compound & space group & system & functional & calculated band-gap energy [eV] & experimental value \\
\hline
tetragonal AgLi$_{2}$AsS$_{4}$ & I$\bar{4}$2m & - & HSE06 & 2.55 & - \\
InAl3Sb4 & P-43m & at 1 GPa & mBEEF & 1.22 & - \\
TiPdGe & P-62m & +3.6% biaxial strain in the (0001) plane & HSE06 & 0.00 & - \\
trigonal SrPtTeO$_{6}$ & P312 & -4.5% (0001) biaxial strain & HSE06 & 4.57 & - \\
rock salt CaO & - & - & AM05 & 3.56 & band gap = 6.9 eV (direct, from optical data) \\
rhombohedral Al$_{4}$C$_{3}$ & - & uniaxially strained by +3% along [11$\bar{2}$0] & GW (G0W0@HSE06) & 1.85 & unstrained Al4C3 (R-3m): band gap = 2.3 eV (single crystal, optical absorption) \\
cubic LiBeSb & F$\bar{4}$3m & - & revPBE0 & 1.92 & - \\
c-Zr3N4 & I-43d & -0.5% biaxial strain in the (110) plane & r2SCAN+D3(BJ) & 0.98 & unstrained Zr3N4 (cubic Th3P4 type, I-43d): band gap = 1.6 eV (direct; spectroscopy combined with theory, soft X-ray spectroscopy) \\
tetragonal InGa$_{2}$AlP$_{4}$ & I$\bar{4}$ & - & HSE06 & 2.34 & - \\
CdSO4 & Cmcm & - & HSE06 & 5.27 & - \\
TaAgInSn & Pmmm & - & HSE06 & 0.00 & - \\
IrAgCs$_{2}$Cl$_{6}$ & P$\bar{3}$m1 & - & M06-HF & 9.65 & - \\
rock-salt SrO & Fm-3m & +2.4% shear strain between [001] and [110] & sX-LDA & 4.42 & unstrained SrO (Fm-3m): band gap = 5.8 eV \\
InAlPAs & P2221 & - & HSEsol & 1.82 & - \\
PbCdSn2Se4 & P2/m & - & BEEF-vdW & 0.00 & - \\
Fe3PbSb2 & P-6m2 & - & PBEsol & 0.00 & - \\
orthorhombic Rb$_{2}$InGaH$_{4}$ & Amm2 & constrained to the K$_{2}$InGaH$_{4}$ lattice & PBEsol & 1.09 & - \\
trigonal Ga$_{3}$AlAs$_{2}$N$_{2}$ & P3m1 & - & HSE06 & 0.00 & - \\
Ir2Zn3 & P-3m1 & - & PBEsol & 0.00 & - \\
triclinic Ge$_{2}$AlGa$_{3}$O$_{8}$ & P1 & - & HSE06 & 4.70 & - \\
isokite (CaMgPO$_{4}$F) & - & - & LDA & 5.64 & - \\
triclinic TiNbSi$_{4}$ & P$\bar{1}$ & - & HSE06 & 0.00 & - \\
Na2Rh & Fm-3m & at 1 GPa & PBEsol+DMFT & 0.00 & - \\
monoclinic ZnCdN$_{4}$F$_{4}$ & C2/m & - & HSE06+D3(BJ) & 6.58 & - \\